| Crystal | Symmetry | Functional | ΔE_f [eV per atom] | experimental value |
|---|---|---|---|---|
| F6Hg2Rb | P4/m, No. 83 | r²SCAN | -1.79 | - |
| B2Ca2O7Si | P-42_1m, No. 113 | r²SCAN | -3.08 | - |
| B2NiRh5Zr2 | I4/mmm, No. 139 | r²SCAN | -0.69 | - |
| HfO6Se2 | P-3, No. 147 | r²SCAN+rVV10 | -1.81 | - |
| Ba2O6WY | Fm-3m, No. 225 | r²SCAN | -3.12 | - |
| ClN3S4 | Cmcm, No. 63 | r²SCAN+D4 | 0.33 | - |
| CrFeO3 | Cmc2_1, No. 36 | r²SCAN+U | -1.99 | - |
| Cs2NaCuCl6 | Fm-3m | r²SCAN | -1.59 | - |
| Cl7MoRe | P2_1/c, No. 14 | r²SCAN+U+rVV10 | -1.00 | - |
| K2P2Pt | Cmcm, No. 63 | GGA-PBE | -0.56 | - |
| YPb3 | Pm-3m | r²SCAN | -0.37 | formation enthalpy = -0.2905 eV/atom (direct isoperibol calorimetry) |
| Be3F9KZn | P-6c2, No. 188 | r²SCAN0 | -3.38 | - |
| Ni9Ta2Zn | I4/mmm, No. 139 | GGA-PBEsol | -0.34 | - |
| O2-LiCoO2 | P63mc | r²SCAN+rVV10 | -1.77 | LiCoO2 (R-3m): formation enthalpy = -679.6 kJ/mol (powder, 300 K) |
| BeCa2N4Y2 | I4/mmm, No. 139 | r²SCAN | -1.50 | - |
| cubic antiperovskite OSnSr3 | - | GGA-PBE | -1.51 | - |
| F3FeK | R-3m, No. 166 | r²SCAN | -2.68 | - |
| GeK2S2Te | C2/m, No. 12 | r²SCAN+rVV10 | -0.98 | - |
| chalcopyrite-type LiN2P | - | HSEsol | -1.00 | - |
| NiSr8 | I-4m2, No. 119 | r²SCAN | 0.05 | - |
| O4Rb2W | C2/m, No. 12 | r²SCAN+rVV10 | -2.38 | - |
| CrFe2GaGe2 | Amm2 | r²SCAN | -0.01 | - |
| ordered LaAs0.25P0.75 | R-3m, No. 166 | r²SCANh | -1.89 | - |
| GeLi2Sr | Pmmn, No. 59 | r²SCAN | -0.49 | - |